- ordered W$_{0.5}$Mo$_{0.5}$Te$_{2}$ (P2$_{1}$/m), +3.6% uniaxial strain along [100]: optB88-vdW (remark: doubtful: the average over energy may be far from the value at the Fermi level itself, and can even change the other way) density of states within about 0.4 eV of the Fermi level 0.371 states/eV per atom
- L12 AgAu$_{3}$ (Pm$\bar{3}$m): DFT (PBEsol) density 16.99 g/cm³, mean distance to the nearest neighbour 2.891 Å, lattice constant a 4.088 Å, mean distance from the Ag site to its 12 nearest neighbours 2.891 Å
- ordered Al$_{0.5}$Ga$_{0.5}$As (Pmn2$_{1}$): DFT (LDA) energy relative to the Cm order -0.226 meV/atom
- RuNi (R-3m), +1% biaxial strain in the (0001) plane: WC density of states within about 0.2 eV of the Fermi level 1.428 states/eV per atom
- SiWO4 (Cmmm): DFT (PBEsol) (remark: without LO-TO splitting) highest zone-center phonon frequency 896 cm-1
- ordered Ba$_{0.5}$Ca$_{0.5}$TiO$_{3}$ (Cmcm), on the lattice of SrCaTi2O6: DFT (PBEsol) calculated band gap 2.03 eV
- vanadium disulfide, two-dimensional (2D) nanosheet: DFT (PBE) largest spin moment on one atom 0.882 μB, density of states within about 0.2 eV of the Fermi level 0.297 states/eV per atom, spin polarisation near the Fermi level -13.88 %
- Hg$_{4}$RbAs$_{3}$ (P4/mmm), on the lattice of CsHg4As3: DFT (PBEsol) (remark: doubtful: it relaxed to a cell whose proportions differ from the given one's by over 8%) density of states within about 0.2 eV of the Fermi level 0.328 states/eV per atom
- Au2P3 (C2/m), -0.8% uniaxial strain along [010]: DFT (PBEsol) volume 18.7 Å³/atom; vs experiment: unstrained Au2P3 (C2/m): volume = 18.77 Å³/atom (diffraction)
- gallium oxide (R$\bar{3}$), -2.4% uniaxial strain along [0001]: DFT (PBE) (remark: doubtful: the k-points may have missed a band edge, or a crossing of bands) calculated band gap 2.78 eV; vs experiment: unstrained Ga2O3 (C2/m): band gap = 4.8 eV (approximate)
- ScMn2AlAs (I4mm): SevenNet-0 (machine-learned potential) formation energy -0.45 eV/atom
- ordered Ge$_{0.125}$Si$_{0.875}$ (Cm), started as Cm: GFN1-xTB (tight binding) energy relative to the P1 structure -0.07 meV/atom